Crystal, Space group, Case, Method, Remark, Result, measured
MgZnO₂, "Cm, no. 8", biaxially strained by +1.5% in the (001) plane, HSE06@PBE, -, theoretical bandgap 3.63 eV, "MgZnO2 (alloy, P63mc): band gap = 4.5 eV (film)"
Cs₂MnGe₃O₉, "P6₃/m, no. 176", -, r²SCAN, -, maximum atom-resolved spin moment 2.900 μB, -
CsCl-type HgMn, Pm-3m, -, RPBE, -, V/N 18.5 A^3/atom, volume = 18.38 Å³/atom (diffraction)
Sn₂Si₃Ge₅, "I4̄m2, no. 119", -, SCAN, -, V/N 24.0 A^3/atom, -
indium suboxide (In₂O), "Pn3̄m, no. 224", -, PBE+D3+SOC, -, density of states N(E) averaged over approximately E_F ± 0.2 eV 0.552 states/eV per atom, -
HgSbSe₂, "R3̄m, no. 166", -, r²SCAN, -, density of states N(E) averaged over approximately E_F ± 0.2 eV 0.482 states/eV per atom; mean Fermi speed 6.950 10⁵ m/s, -
15R-ZnS, R3m, -, mBJ, -, m_e* 0.27 m0, ZnS (phase not stated): electron mass = 0.28 m_e (at Γ)
TlCuO, "Cmcm, no. 63", -, GGA-PBEsol, doubtful: the gap is so narrow that the bands may be inverted, m_e* 0.13 m0, -
GaAlN2, P3m1, +2.4% biaxial strain in the (0001) plane, GGA-PBE, -, elastic strain energy 16.55 meV/atom; mean biaxial stress (tension positive) 9.771 GPa, -
WMoAl₄, "F222, no. 22", -, SevenNet-l3i5 (machine-learned potential), without LO-TO splitting, highest optical phonon frequency at Γ 355 cm⁻¹, -
2H-AgInO2, P63/mmc, -, r²SCAN, doubtful: it includes the strain energy of another functional's geometry, formation energy from the elements -1.27 eV/atom, -
InBSb₂, "R3m, no. 160", at a pressure of 1.5 GPa, optB88-vdW, -, density of states N(E) averaged over approximately E_F ± 0.2 eV 0.203 states/eV per atom, -
Hf₂ZrTiO₈, "P4̄2m, no. 111", -, revPBE, -, formation energy from the elements -3.22 eV/atom, -
Mo₄Se₃Te₅, "Pm, no. 6", "ε_[010] = +3%, uniaxial", DFT-LDA, "doubtful: the average over energy may be far from the value at the Fermi level itself, and can even change the other way", density of states N(E) averaged over approximately E_F ± 0.4 eV 0.386 states/eV per atom, -
gallium phosphide (GaP), "R3̄m, no. 166", -, r²SCAN, doubtful: it includes the strain energy of another functional's geometry, ΔE relative to the ZB phase 148.8 meV/atom, -
HfSn₃O₈, "C222, no. 21", -, r²SCAN, -, V/N 13.7 A^3/atom, -